Simulation summary

crystal  space group  system  method  remark  result  expt.
cubic NaK2P  F-43m, no. 216  -  HSEsol  -  calculated direct gap Eg,dir 1.517 eV  -
tetragonal BiPb2Sr  P4/mmm, no. 123  +1.6% biaxial strain parallel to (110)  GGA-PBEsol  -  ⟨vF⟩ 6.377 10⁵ m/s; energy relative to the unstrained structure 4.069 meV per atom; mean biaxial stress (tension positive) 1.293 GPa  -
NaAcSbH  P-6m2  +2% uniaxial strain along [0001]  GGA-PBEsol  -  energy relative to the unstrained structure 2.329 meV per atom; uniaxial stress σ (positive in tension) 1.615 GPa  -
Hf2Mo  Cmcm  on the lattice of Ta2Mo  HSE  -  calculated band gap 0.00 eV  -
rhombohedral Al2Na5  R-3m, no. 166  -  GGA-PBEsol  -  second-order elastic constant C33 45.20 GPa; second-order elastic constant C44 3.82 GPa; ν (Hill average) 0.308; polycrystalline longitudinal elastic wave velocity vl 4.227 km s⁻¹; transverse acoustic velocity vT in polycrystalline form 2.226 km s⁻¹; ΘD (elastic) 248.8 K  -
cubic AlW  Pm-3m, no. 221  -  HSE  -  calculated band gap 0.00 eV  -
tetragonal NbTi2Si2  P4/mbm, no. 127  -  rev-vdW-DF2  -  calculated band gap 0.00 eV  -
MnP-type ZrTe  Pnma  -  r²SCAN+SOC  -  enthalpy of formation -1.01 eV atom⁻¹  -
tetragonal AgCs2Cl7  I4/mmm, no. 139  -  r²SCAN  doubtful  harmonic mean of the directional hole effective masses 1.109 m0  -
trigonal ZnHg2Be3S6  P3m1, no. 156  -2.4% biaxial strain parallel to (0001)  r²SCAN  -  calculated band gap 0.31 eV  -
Ba2Cu2STeSe  Cm  +2% biaxial strain in the (001) plane, other dimensions held  r²SCAN  -  lowest zone-centre optic mode frequency (negative when imaginary) 26.95 cm⁻¹  -
hexagonal Ni5Ta  P-62m, no. 189  -4.5% [0001] uniaxial strain  WC  doubtful: the average over energy may be far from the value at the Fermi level itself, and can even change the other way  DOS within ~0.2 eV of EF 0.745 states/eV per atom  -
hexagonal SnZrYC  P-6m2, no. 187  constrained to the ScZrSnC lattice  r²SCAN  -  DOS within ~0.2 eV of EF 0.274 states/eV per atom  -
tetragonal MgGaZn2Li  I-4m2, no. 119  -  PET-MAD-S 1.6 (machine-learned potential)  doubtful: the cell is unstable against strain in DFT  second-order elastic constant C11 24.26 GPa; second-order elastic constant C12 74.63 GPa; second-order elastic constant C13 35.57 GPa; second-order elastic constant C33 102.6 GPa; second-order elastic constant C44 17.14 GPa  -
rhombohedral In6AlAs6Bi  R3m, no. 160  -  GGA-PBEsol  -  lowest zone-centre optic mode frequency (negative when imaginary) 17.53 cm⁻¹  -
Zn8Sn3GeO16  Cm  -  rigid-ion Morse (force field)  -  mean atomic volume 11.0 Å3/atom  -
rhombohedral SrAg2GeCl6  R3, no. 146  -  GGA-PBEsol  -  static k value 14.6  -
tetragonal Cu2RuTa  I4/mmm, no. 139  -  PBEsol+SOC  doubtful: it includes the strain energy of another functional's geometry  enthalpy of formation -0.08 eV atom⁻¹  -
trigonal Ga3AsSb2  P-3m1, no. 164  constrained to the In3AsSb2 lattice  r²SCAN  -  average distance from each atom to its closest neighbor 2.860 Å; mean distance between the gallium site and the 6 closest atoms 2.993 Å  -
stannite-type CZTSe  -  (110) plane strained biaxially by +2%, remaining dimensions unchanged  r²SCAN  -  average distance from each atom to its closest neighbor 2.470 Å; distance from zinc to the closest atom in its first coordination shell 2.500 Å; largest Zn–ligand distance in the first coordination shell 2.515 Å  -
rhombohedral InSc2S  R-3m, no. 166  -  r²SCAN  -  phonon-limited basal-plane resistivity at 300 K 25.25 uOhm cm; phonon contribution to the c-axis resistivity at 300 K 38.48 uOhm cm; λ 0.314; mean free path of electrons at 300 K 6.368 nm  -
rhombohedral InPd2Sr  R-3m, no. 166  -  HSE  -  DOS within ~0.2 eV of EF 0.399 states/eV per atom; ⟨vF⟩ 7.886 10⁵ m/s  -
monoclinic CaP2O6 (calcium metaphosphate)  C2/m, no. 12  -  HSE  -  lowest zone-centre optic mode frequency (negative when imaginary) -496.0 cm⁻¹  -
cubic LuN (lutetium nitride)  F-43m, no. 216  -  PET-MAD-S 1.6 (machine-learned potential)  without LO-TO splitting  maximum zone-center phonon frequency (no LO-TO splitting) 479 cm⁻¹  LuN (Fm-3m): highest zone-centre phonon = 273 cm⁻¹ (film, far-infrared FTIR)